{"formula": "cubic Mg1 Sm1 Zn2", "sg": "Fm3̄m", "xc": "the Hubbard-I limit (on PBEsol, with multiplets scaled to measurement)", "position of the empty 4f level relative to E_F [eV]": 1.16, "lanthanide valence in the Hubbard-I approximation": 3}